Simulation summary

We ran r2SCAN on Fe₄HfMnO₈ (space group F4̄3m) (remark: not the ground state; doubtful: it includes the strain energy of another functional's geometry) and found that its energy of mixing from Fe2HfO4 and Fe2MnO4 in the Fd-3m structure is -50.72 meV/atom.
When the (110) surface of rock-salt ZrN (space group Fm-3m) (11.4 Å film) is calculated with rev-vdW-DF2 (remark: doubtful: it includes the strain energy of another functional's geometry), the surface energy is 2.95 J/m².
We ran PBE0@PBE on trirutile MgTa₂O₆ (001) (4.6 Å thick film) and found that its calculated band gap is 4.37 eV. When MgTa2O6 (P42/mnm) is measured, the optical gap is 4.28 eV (at an unstated temperature, from the absorption edge in transmission, on a single crystal).
When ZrTiN₂ (112̄0) (space group R3̄m) (9.4 Å thick film) is calculated with PBEsol, the work function is 2.78 eV.
We ran vdW-DF-cx on the (100) surface of O'3-NaNiO2 (space group C2/m) (5.0 Å film) and found that its net magnetic moment is 0.25 μB per atom.
We ran PBEsol on MgNb₂O₆ (100) (space group P4̄2₁m) (7.1 Å thick film) and found that its calculated band gap is 2.76 eV. In the lab, bulk MgNb2O6 (Pbcn) shows an optical gap of 4.2 eV (single crystal, 15 K, optical absorption edge).
When TaAl (101̄0) (space group R3̄m) (4.2 Å thick film) is calculated with PBE, the mean distance to the nearest neighbour is 2.700 Å, the distance between the film's outermost nuclei is 2.520 Å and the shortest distance between two atoms is 2.614 Å.
We ran PBEsol on Na₃Ba₃BiP₂ (space group P6̄) and found that its longitudinal speed of sound in a polycrystal is 3.576 km/s, its transverse speed of sound in a polycrystal is 2.089 km/s and its elastic Debye temperature is 221.3 K.
When β-AuSe (space group C2/m) is calculated with PBEsol, the lattice constant a is 7.819 Å, the lattice constant b is 3.733 Å, the lattice constant c is 6.451 Å, the density is 10.33 g/cm³, the mean distance to the nearest neighbour is 2.462 Å and the β of the conventional cell is 109.6 °. Measurements on AuSe (C2/m) find a = 8.363 Å (powder X-ray diffraction, on the paper's own axes).
We ran LDA on Sn₂Si₃C₄Ge (112̄0) (space group P3m1) (6.9 Å thick film) and found that its calculated band gap is 0.00 eV.
We ran PBE+D3(BJ) on marcasite-type CuSe₂ (001) (9.5 Å thick film) (remark: doubtful: it includes the strain energy of another functional's geometry) and found that its surface energy is 0.68 J/m².
When the neutral V(Se) defect in NbWSe₂Te₂ (space group P6̄m2) (supercell of 24 atoms) is calculated with vdW-DF-cx (remark: doubtful: the average over energy may be far from the value at the Fermi level itself, and can even change the other way), the density of states within about 0.4 eV of the Fermi level is 0.642 states/eV per atom.
We ran PBE on PbSnSe₂ (100) (space group P4/nmm) (4.3 Å thick film) and found that its surface energy is 0.15 J/m².
We ran r2SCAN on SrPbZrTiO₆ (100) (space group I4̄) (8.6 Å thick film) and found that its ionization potential is 6.00 eV.
When AgCu₂Sn (100) (space group Pmn2₁) (6.7 Å thick film) is calculated with PBEsol, the surface energy is 0.97 J/m².
When WMo₃Se₄Te₄ (space group P3m1) is calculated with rVV10, the calculated widest gap near the Fermi level is 0.383 eV and the calculated gap between filled and empty levels is 0.383 eV.
We ran PBE on TaNb₃As₄O₂₀ (space group Pm) and found that its energy of mixing from TaAsO5 and NbAsO5 in the Pnma structure is -0.033 meV/atom.
We ran r2SCAN on PtCu2 (space group P21/m) and found that its formation energy is -0.14 eV per atom.
We ran PBE+D3 on Au₄Ag (001) (space group C2/m) (6.1 Å thick film) (remark: doubtful: it includes the strain energy of another functional's geometry) and found that its surface energy is 1.53 J/m².
We ran PBEsol on Mn₄Co₂CuAuAl₈ (space group Fmmm) and found that its formation energy is -0.33 eV per atom.
When RuCoSi₂ (110) (space group P4/mmm) (4.1 Å thick film) is calculated with PBEsol, the mean distance to the nearest neighbour is 2.367 Å, the distance between the film's outermost nuclei is 2.021 Å and the shortest distance between two atoms is 2.331 Å.
We ran optB88-vdW on the Pb(Al) defect (site 2 of 4) in Al₈As₇Sb (space group C2) (1 in every 16 substituted) (remark: doubtful: the moment doesn't fit the electron count, so bands are partly filled on this k-mesh) and found that its net spin moment of the cell is 0.554 μB and its largest spin moment on one atom is 0.054 μB.
We ran r2SCAN on GeSb₂Te₄ (space group R3̄m) and found that its lattice constant a is 4.303 Å and its lattice constant c is 39.12 Å. In experiments on it, a = 4.25, c = 41 Å (selected-area electron diffraction).
We ran rev-vdW-DF2 on an ultrathin sheet of PtSSe (space group C2/m) (layer count 1) and found that its mean distance to the nearest neighbour is 2.436 Å, its height between the outermost atoms is 2.672 Å, its lattice constant a is 3.625 Å and its lattice constant b is 6.283 Å.
We ran r2SCAN on the Bi(Sn) defect in Cu3Ti-type Cu₃Sn (Bi doping level: 12.5%) and found that its density of states within about 0.4 eV of the Fermi level is 0.245 states/eV per atom.
When the Ga(Si) defect in zinc-blende SiGe (1 in every 16 substituted) is calculated with r2SCAN (remark: doubtful: it includes the strain energy of another functional's geometry), the substitution energy is 0.14 eV.
We ran PBEsol on the Sb(Ge) defect in Pd₄Al₃Ge (space group R3) (1 in every 4 substituted) and found that its lattice constant a is 6.935 Å, its lattice constant c is 8.460 Å, its mean distance from the doped site to its 7 nearest neighbours is 2.688 Å and its change in volume per atom is 1.704 %.
We ran PET-OMat-S (machine-learned potential) on the Te(P) defect (site 2 of 4) in In₃Ga₂P₄As (space group Cm) (1 in every 12 substituted) and found that its substitution energy is 0.08 eV.
When CoNiSi₂ (110) (space group Pmm2) (8.7 Å thick film) is calculated with PBE, the mean distance to the nearest neighbour is 2.310 Å, the distance between the film's outermost nuclei is 6.708 Å and the shortest distance between two atoms is 2.245 Å.
We ran PBE on a neutral As-on-Pd antisite (next to 2 As and 2 P) in Sr2Pd4As2SbP (space group P4mm) (30-atom cell) and found that its mean outward shift of the defect site's first shell of neighbours is 0.221 Å and its largest shift of a host atom is 0.476 Å.
When an ultrathin sheet of orthorhombic GeS (thickness of 3 layers) is calculated with GLLB-SC (remark: doubtful), the hole mass (harmonic mean over directions) is 0.722 m_e.
We ran SevenNet-l3i5 (machine-learned potential) on the Mn(Ti) defect in TiN (1 in every 16 substituted) and found that its substitution energy is 3.25 eV.